First-principles data

Formula & Space group & Case & Functional & Remark & Result & experiment \\
\hline
Li$_{2}$GeTeO$_{6}$ & R3 & neutral tellurium vacancy (V$_{Te}$), 40-atom cell & PBE0@PBE & doubtful & calculated largest energy gap near the Fermi level 2.677 eV & undoped Li2GeTeO6 (R3): band gap 4.65 eV (powder, diffuse reflectance) \\
ZrGe3O8 & Pmmm & neutral O vacancy (site 1 of 4), 36-atom cell & PBE0@PBE & - & calculated largest energy gap near the Fermi level 3.027 eV; calculated gap between the highest occupied and lowest unoccupied levels 3.027 eV & - \\
TiSiC$_{2}$ & P3m1 & - & HSE06 & - & calculated largest energy gap near the Fermi level 1.808 eV; calculated gap between the highest occupied and lowest unoccupied levels 1.808 eV & - \\
molybdenum diselenide & - & selenium-site phosphorus (P$_{Se}$) in a sheet, 7.14% P & PBE & doubtful & calculated largest energy gap near the Fermi level 1.298 eV & - \\
disilicon dinitride oxide & Cmc2$_{1}$ & - & HSE06@PBE & - & calculated largest energy gap near the Fermi level 6.399 eV; calculated gap between the highest occupied and lowest unoccupied levels 6.399 eV & - \\
Al$_{2}$AsP & P3m1 & - & PBEsol & - & calculated largest energy gap near the Fermi level 1.614 eV; calculated gap between the highest occupied and lowest unoccupied levels 1.614 eV & - \\
Li$_{2}$AgNbS$_{4}$ & P$\bar{4}$2m & sulfur-site bromine (Br$_{S}$), 25% Br & PBEsol & - & calculated largest energy gap near the Fermi level 1.617 eV; calculated gap between the highest occupied and lowest unoccupied levels 0.000 eV & - \\
half-Heusler TiPtGe & - & neutral germanium-on-platinum antisite defect (Ge$_{Pt}$), 24-atom cell & WC & doubtful: the moment doesn't fit the electron count, so bands are partly filled on this k-mesh & calculated largest energy gap near the Fermi level 0.401 eV; calculated gap between the highest occupied and lowest unoccupied levels 0.000 eV & - \\